{"formula": "TiPdSi2", "sg": "P2_1/m, #11", "xc": "DFT (PBEsol)", "a-axis lattice constant [angstrom]": 4.869, "b-axis lattice constant [angstrom]": 3.519, "c [angstrom]": 6.867, "crystal density [g/cm³]": 5.951, "avg. NN distance rNN [angstrom]": 2.419, "β (conventional cell) [deg]": 93.42}
{"formula": "ordered CoGe0.5Si0.5", "sg": "P2_1, #4", "xc": "r2SCAN meta-GGA", "a-axis lattice constant [angstrom]": 4.484, "b-axis lattice constant [angstrom]": 4.477, "c [angstrom]": 8.967, "β (conventional cell) [deg]": 90.14}
{"formula": "TaNb3Ru4", "sg": "Cmmm", "case": "(010) surface, 11.9 Å film", "xc": "DFT (PBEsol)", "avg. NN distance rNN [angstrom]": 2.615, "geometric slab thickness excluding atomic radii [angstrom]": 11.00, "minimum nearest-neighbour distance [angstrom]": 2.558}
{"formula": "HfSiO", "sg": "P4/nmm, #129", "xc": "DFT (PBE)", "remark": "doubtful", "density of states within about 0.2 eV of the Fermi energy [states/eV per atom]": 0.137}
{"formula": "VCoNiSi6 (1 0 0)", "sg": "I4mm, #107", "case": "3.6 Å slab", "xc": "DFT (PBE)", "γ_surf [J m-2]": 1.40}
{"formula": "LaYSi (1 0 0)", "sg": "I4/mmm, #139", "case": "4.4 Å slab", "xc": "optB88-vdW", "electron work function [eV]": 1.75}
{"formula": "Li", "sg": "Im-3m", "case": "(110) surface, 9.7 Å film", "xc": "r2SCAN meta-GGA", "computed band gap [eV]": 0.00, "experimental value": "bulk Li (bcc, Im-3m): band gap = 0 eV (a metal, no gap)"}
{"formula": "rutile hafnium(IV) oxide (0 0 1)", "case": "4.8 Å slab", "xc": "HSE06@PBE", "computed direct band gap [eV]": 4.115, "experimental value": "bulk HfO2 (monoclinic, P21/c): smallest direct gap = 5.61 eV (powder, 300 K, diffuse reflectance)"}
{"formula": "C16 Zr2Ni (1 0 1)", "sg": "I4/mcm, #140", "case": "6.0 Å slab", "xc": "r2SCAN meta-GGA", "density of states within about 0.2 eV of the Fermi energy [states/eV per atom]": 1.099}
{"formula": "ordered Ga0.5Al0.5P", "sg": "R3m, #160", "case": "Zn substitutional on Al (Zn_Al), on 1 of 7 sublattice sites", "xc": "DFT (PBE)", "energy of substitution [eV]": 1.54}
{"formula": "beryllium dibromide (BeBr2)", "sg": "Ibam, #72", "case": "neutral missing Br atom (V_Br), 30-atom simulation cell", "xc": "r2SCAN+D3(BJ)", "mean outward relaxation of the nearest neighbours around the defect [angstrom]": 0.010, "maximum host-atom displacement [angstrom]": 0.346}
{"formula": "MgCdSe2O8", "sg": "C2/m", "xc": "PBE+D3", "remark": "doubtful: it includes the strain energy of another functional's geometry", "formation enthalpy [eV per atom]": -1.20}
{"formula": "SnGePBr", "case": "sheet", "xc": "DFT (PBE)", "ionization potential (IP) [eV]": 5.17}
{"formula": "La3AlGa2O9", "sg": "P-3m1, #164", "xc": "DFT (PBE)", "remark": "doubtful: the cell and its end members may not have kept one structure", "energy relative to the composition-weighted average of LaAlO3 and LaGaO3 in their Pm-3m forms [meV/atom]": -0.389}
{"formula": "θ-Al2Cu", "sg": "I4/mcm", "xc": "DFT (PBEsol)", "density of states within about 0.2 eV of the Fermi energy [states/eV per atom]": 0.347}
{"formula": "TiGe3O8", "sg": "C2/m", "xc": "DFT (PBEsol)", "a-axis lattice constant [angstrom]": 8.949, "b-axis lattice constant [angstrom]": 5.834, "c [angstrom]": 4.477, "β (conventional cell) [deg]": 90.20}
{"formula": "Al2GaB3P6", "sg": "Cm, #8", "xc": "DFT-LDA", "remark": "doubtful: it includes the strain energy of another functional's geometry", "formation enthalpy [eV per atom]": -0.19}
{"formula": "monoclinic InGaO3 (1 0 0)", "sg": "C2/m, #12", "case": "12.7 Å slab", "xc": "r2SCAN meta-GGA", "ionization potential (IP) [eV]": 6.93}
{"formula": "brookite TiO2", "sg": "Pbca", "case": "(010) surface, 13.8 Å film", "xc": "SevenNet-0 (machine-learned potential)", "γ_surf [J m-2]": 0.76, "experimental value": "TiO2 (brookite, Pbca): mean surface energy = 1 J/m² (calorimetry)"}
{"formula": "α-tricadmium tellurate", "case": "N substitutional on O (N_O) (site 2 of 3), 8.33% N doping", "xc": "DFT (PBE)", "total spin moment ms of the cell [Bohr magnetons]": 1, "largest local spin magnetic moment μ_spin [Bohr magnetons]": 0.864}
{"formula": "Ti3SnS8", "case": "Sc substitutional on Ti (Sc_Ti) in a sheet, on 1 of 9 sublattice sites", "xc": "PET-OMat-S (machine-learned potential)", "energy of substitution [eV]": -0.36}
{"formula": "Ge2SSe", "case": "neutral S vacancy in a sheet, 36-atom cell", "xc": "HSE06@PBE", "CBM depth below vacuum [eV]": 3.61}
{"formula": "ordered W0.5Mo0.5SSe", "sg": "Cm, #8", "case": "ultrathin sheet, 1 ML", "xc": "DFT-LDA", "computed direct band gap [eV]": 1.685, "experimental value": "W0.5Mo0.5SSe (alloy, P63/mmc): optical gap = 1.74 eV (nanostructure, UV-Vis absorbance)"}
{"formula": "VCo2Sn", "sg": "Fm-3m, #225", "xc": "AM05", "magnetization M [μ_B/atom]": 0.74, "experimental value": "saturation moment per atom = 0.3 μB (L2_1)"}